| compound | symmetry | system | method | remark | volume [Å³ per atom] | measured |
|---|---|---|---|---|---|---|
| VTaCSe2 | P3m1 | - | rVV10 | - | 16.7 | - |
| KYLuF7 | Amm2 | - | MS-PBEl | - | 17.2 | - |
| FrRb2I2Br | Cm | - | PET-MAD-S 1.6 (machine-learned potential) | - | 51.4 | - |
| AlGaTe3 | Cc | (100) plane strained biaxially by -2% | HSE12s | - | 31.3 | - |
| ordered K0.5Na0.5H2N | Pm | - | r2SCAN meta-GGA | - | 12.2 | - |
| CaLa2Zn | P4/mmm | - | PBEsol+D3(BJ) | doubtful: it relaxed to a cell whose proportions differ from the given one's by over 8% | 28.7 | - |
| BiAsSe3 | R3m | external pressure of 1 GPa | r2SCAN+D3(BJ) | - | 25.2 | - |
| CaInO2Cl | C2/m | - | HSE06 hybrid DFT | - | 18.5 | - |
| ordered KVBr2.5Cl0.5 | Amm2 | - | r2SCAN meta-GGA | not the ground state | 29.5 | - |
| Li2RbPSe4 | I-42m | - | DFT (PBEsol) | - | 25.1 | - |
| Pd2NiAl3 | P4/mmm | - | HSE12s | - | 13.4 | - |
| Li2SnBr6 | R-3 | external pressure of 4 GPa | r2SCAN+D3(BJ) | - | 23.0 | - |
| Zr2AgAuZn2 | Amm2 | - | HISS | - | 17.8 | - |
| Mn2Fe2N | P4/mmm | - | HISS | - | 12.6 | - |
| BaAgAl | P4/nmm | - | WC | - | 28.4 | - |
| ordered Mg0.4Zn0.6Se0.6Te0.4 | R3m | - | r2SCAN meta-GGA | - | 26.6 | - |
| Ag2Pd2SnSb | P4mm | - | MACE-MPA-0 (machine-learned potential) | - | 19.4 | - |
| CuGaAl | F-43m | - | r2SCAN meta-GGA | - | 15.6 | - |
| TaCo2Al | P4/mmm | - | r2SCAN+rVV10 | - | 12.5 | - |
| L12 Pt3Ag | - | (001) plane strained biaxially by +1.6% | SevenNet-l3i5 (machine-learned potential) | - | 16.2 | unstrained Pt3Ag (Pm-3m): volume 14.83 Å³/atom (diffraction) |
| WGe2 (tungsten digermanide) | P6222 | - | HSE06 hybrid DFT | - | 14.9 | - |
| ScSbS2 | P1 | - | PET-MAD-S 1.6 (machine-learned potential) | doubtful | 25.4 | - |
| SiGeS4 | I41/a | - | MACE-MPA-0+D3(BJ) (machine-learned potential) | - | 21.3 | - |
| Cu3PSe4 (copper selenophosphate) | P-43m | - | r2SCAN meta-GGA | - | 20.5 | Cu3PSe4 (Pmn21): volume 20.39 Å³/atom (diffraction) |